Calculated properties

| Formula | Symmetry | System | experimental value | Functional | Remark | Result |
|---|---|---|---|---|---|---|
| ordered Al<sub>0.25</sub>Ga<sub>0.75</sub>N | P-43m | at the lattice parameters of Sc<sub>3</sub>AlN<sub>4</sub> | - | DFT-PBEsol | doubtful | ε<sub>∞</sub> (isotropic average) 7.112; directionally averaged long-wavelength refractive index 2.667 |
| wurtzite cadmium sulfide | - | - | electronic permittivity = 5.38, refractive index = 2.529 (wurtzite) | DFT-PBEsol | doubtful | ε<sub>∞</sub> (isotropic average) 6.276; directionally averaged long-wavelength refractive index 2.505 |
| sodium bismuthate (NaBiO<sub>3</sub>) | C2/m | - | - | DFT-PBEsol | doubtful | ε<sub>∞</sub> (isotropic average) 4.248; directionally averaged long-wavelength refractive index 2.061 |
| beta-silicon nitride | - | - | electronic permittivity = 4 | DFT-PBEsol | - | ε<sub>∞</sub> (isotropic average) 4.327 |